DFT (PBE) predicts that InYAs2N4 (space group P-4m2) has a mass per unit volume of 6.351 g/cc, a mean NN distance of 2.129 Å, an a of 4.693 Å, a c of 4.863 Å and an As-site bond length averaged over the 3 nearest neighbours of 2.197 Å. DFT (PBEsol) gives layered hexagonal aluminum nitride a mass per unit volume of 3.483 g/cc, a mean NN distance of 1.906 Å, an a of 3.302 Å, a c of 4.140 Å and a min. NN distance for Al of 1.906 Å. Measurements on AlN (P63mc) find a density of 3.2 g/cm³ (theoretical density). DFT (PBEsol) gives MnVBi2Br2 (space group Pm) (remark: not the ground state) a mass per unit volume of 7.523 g/cc, a mean NN distance of 2.626 Å, an a of 6.250 Å, a b of 3.480 Å, a c of 6.943 Å and a lattice angle β of the conventional cell of 92.06 degrees. DFT (r2SCAN) predicts that skutterudite LaRu4P12 (-1% uniaxial strain along [001]) has a mass per unit volume of 5.779 g/cc, a mean NN distance of 2.349 Å, a shortest bond length from Ru to its first coordination sphere of 2.352 Å, a longest Ru–X distance (X = first-shell neighbor) of 2.365 Å and a strain averaged over the two transverse directions of 0.254 %. DFT (PBEsol) predicts that MgIn3 (space group Pm-3m) has a mass per unit volume of 6.498 g/cc, a mean NN distance of 3.218 Å, an a of 4.551 Å and a Mg-site bond length averaged over the 12 nearest neighbours of 3.218 Å. As measured, it has a = 4.6 Å (L1_2 (AuCu3 type)). DFT (r2SCAN) predicts that Cu2AlGaO4 (space group Imm2) has a mass per unit volume of 5.720 g/cc, a mean NN distance of 1.880 Å, an a of 2.906 Å, a b of 22.77 Å, a c of 5.049 Å and an Al-site bond length averaged over the 6 nearest neighbours of 1.918 Å. DFT (LDA) gives CsAg4Se3 (space group P4/mmm) a mass per unit volume of 7.132 g/cc, a mean NN distance of 2.738 Å, an a of 4.254 Å, a c of 10.31 Å and an Ag-site bond length averaged over the 8 nearest neighbours of 2.836 Å. DFT (PBEsol) gives indium monosulfide (space group I4/mcm) a mass per unit volume of 5.049 g/cc, a mean NN distance of 2.686 Å, an a of 7.685 Å, a c of 6.544 Å and a S-site bond length averaged over the 2 nearest neighbours of 2.491 Å. When InS (Pnnm) is measured, the density is 5.18 g/cm³. PBE+D3(BJ) gives SiS2 (space group P63/mmc) a mass per unit volume of 2.927 g/cc, a mean NN distance of 2.355 Å, an a of 3.207 Å, a c of 11.74 Å and a min. NN distance for Si of 2.355 Å. When SiS2 (Ibam) is measured, the density is 2020 kg/m³ (298 K). DFT (PBE) gives MoSiC2 (space group P3m1) (P3m1 order with 38% unlike pairs) a mass per unit volume of 5.251 g/cc, a mean NN distance of 1.939 Å, an a of 3.118 Å and a c of 22.24 Å. DFT (PBE) gives germanium dioxide (space group I41/amd) a mass per unit volume of 5.330 g/cc, a mean NN distance of 1.892 Å, an a of 3.765 Å, a c of 9.200 Å and a min. NN distance for Ge of 1.892 Å. As measured, GeO2 (tetragonal, P42/mnm) has a density of 6.24 g/cm³. DFT (PBEsol) gives cubic perovskite strontium titanate a mass per unit volume of 5.167 g/cc, a mean NN distance of 2.107 Å, an a of 3.892 Å and a Ti-site bond length averaged over the 6 nearest neighbours of 1.946 Å. When it is measured, the density is 5.04 g/cm³ and a = 3.905 Å (cubic perovskite, single crystal, XRD). DFT (r2SCAN) gives Au3Ag2In2Sb3 (space group Pm) a mass per unit volume of 10.02 g/cc, a mean NN distance of 2.821 Å, an a of 5.593 Å, a b of 4.091 Å, a c of 10.50 Å and a lattice angle β of the conventional cell of 104.9 degrees. rev-vdW-DF2 predicts that Sn6N (space group P-31c) has a mass per unit volume of 7.249 g/cc, a mean NN distance of 2.461 Å, an a of 5.914 Å, a c of 10.99 Å and a N-site bond length averaged over the 6 nearest neighbours of 2.461 Å. DFT (PBEsol) predicts that Zn3SeTe2 (space group P-3m1) has a mass per unit volume of 6.921 g/cc, a mean NN distance of 2.736 Å, an a of 3.881 Å, a c of 9.755 Å and a Zn-site bond length averaged over the 6 nearest neighbours of 2.770 Å. DFT (r2SCAN) gives PtCu2Al (space group R3m) a mass per unit volume of 11.13 g/cc, a mean NN distance of 2.495 Å, an a of 4.163 Å, a c of 20.82 Å and a Pt-site bond length averaged over the 14 nearest neighbours of 2.743 Å. DFT (PBEsol) predicts that MoOS (space group P4/nmm) has a mass per unit volume of 5.816 g/cc, a mean NN distance of 2.238 Å, an a of 3.201 Å, a c of 8.027 Å and a Mo-site bond length averaged over the 4 nearest neighbours of 2.073 Å. DFT (PBEsol) gives perovskite potassium nickel trifluoride (-0.8% biaxial strain in the (001) plane) (remark: doubtful) a mass per unit volume of 4.202 g/cc, a mean NN distance of 2.129 Å, a shortest bond length from K to its first coordination sphere of 2.773 Å, a longest K–X distance (X = first-shell neighbor) of 2.793 Å and an out-of-plane strain ε⊥ for the (001) orientation of 0.620 %. In experiments on unstrained KNiF3 (perovskite, Pm-3m), the density is 3.978 g/cm³ (298 K, X-ray density, X-ray powder diffraction). DFT (r2SCAN) predicts that K5NaS3 (space group P-62m) has a mass per unit volume of 1.782 g/cc, a mean NN distance of 2.959 Å, an a of 8.585 Å, a c of 4.594 Å and an average S-site bond length (first coordination sphere) of 2.609 Å. DFT (PBE) gives MoW3 (space group P2/m) a mass per unit volume of 16.71 g/cc, a mean NN distance of 2.752 Å, an a of 2.754 Å, a b of 4.497 Å, a c of 5.275 Å and a lattice angle β of the conventional cell of 100.0 degrees. PBE+D3(BJ) predicts that WReS2Te2 (space group P3m1) has a mass per unit volume of 9.469 g/cc, a mean NN distance of 2.510 Å, an a of 3.286 Å, a c of 12.93 Å and a W-site bond length averaged over the 6 nearest neighbours of 2.567 Å. DFT (PBE) gives DyPtBi (space group F-43m) (-2.25% biaxial strain in the (001) plane) a mass per unit volume of 12.35 g/cc, a mean NN distance of 2.916 Å, a shortest bond length from Dy to its first coordination sphere of 2.916 Å, a longest Dy–X distance (X = first-shell neighbor) of 2.916 Å and an out-of-plane strain ε⊥ for the (001) orientation of 2.392 %. DFT (PBE) predicts that Ir3Ga (space group P63/mmc) has a mass per unit volume of 18.38 g/cc, a mean NN distance of 2.712 Å, an a of 5.543 Å, a c of 4.390 Å and an Ir-site bond length averaged over the 12 nearest neighbours of 2.745 Å. DFT (PBEsol) gives lanthanum chromite (space group Pm-3m) (remark: not the ground state) a mass per unit volume of 6.975 g/cc, a mean NN distance of 2.082 Å, an a of 3.846 Å and a Cr-site bond length averaged over the 6 nearest neighbours of 1.923 Å. Experiment gives it a = 3.9 Å (diffraction). Experiment gives LaCrO3 (Pnma) a density of 6.65 g/cm³ (theoretical full density). DFT (PBEsol) gives Al7GaN8 (space group P3m1) a mass per unit volume of 3.638 g/cc, a mean NN distance of 1.897 Å, an a of 3.122 Å, a c of 20.05 Å and an Al-site bond length averaged over the 4 nearest neighbours of 1.897 Å. DFT (PBE) predicts that LiTlF4 (space group R-3m) has a mass per unit volume of 6.153 g/cc, a mean NN distance of 2.072 Å, an a of 4.033 Å, a c of 16.52 Å and a Tl-site bond length averaged over the 2 nearest neighbours of 2.079 Å. DFT (PBE) gives Ti6BSi2 (space group P-62m) a mass per unit volume of 4.446 g/cc, a mean NN distance of 2.503 Å, an a of 6.786 Å, a c of 3.317 Å and an average Ti-site bond length (first coordination sphere) of 2.805 Å. Measurements on it find a = 6.803, c = 3.337 Å (polycrystal, 295 K, X-ray diffraction). DFT (PBEsol) predicts that Sc2GaBN4 (space group Imm2) has a mass per unit volume of 4.648 g/cc, a mean NN distance of 1.813 Å, an a of 4.484 Å, a b of 4.501 Å, a c of 16.04 Å and a B-site bond length averaged over the 6 nearest neighbours of 2.023 Å. DFT (PBEsol) gives CSn3O8 (space group R3m) a mass per unit volume of 3.037 g/cc, a mean NN distance of 1.676 Å, an a of 5.753 Å, a c of 28.39 Å and a Sn-site bond length averaged over the 4 nearest neighbours of 1.921 Å. DFT (PBE) gives MnAgAl4 (space group I4/mmm) a mass per unit volume of 4.251 g/cc, a mean NN distance of 2.585 Å, an a of 6.158 Å, a c of 5.577 Å and an Ag-site bond length averaged over the 10 nearest neighbours of 2.626 Å. DFT (PBEsol) gives BaVO2S (space group Pmm2) (spins alternating (100) planes) a mass per unit volume of 5.073 g/cc and a mean NN distance of 2.134 Å. DFT (LDA) gives Ti2IrCu (space group P21/m) a mass per unit volume of 10.43 g/cc, a mean NN distance of 2.517 Å, an a of 6.374 Å, a b of 3.009 Å, a c of 6.633 Å and a lattice angle β of the conventional cell of 118.3 degrees.